{"compound": "lead sesquioxide", "space_group": "R-3, No. 148", "method": "r²SCAN+rVV10", "volume per atom [Å³ per atom]": 17, "expt.": "Pb2O3 (P21/c): volume 15.28 Å³/atom (diffraction)"}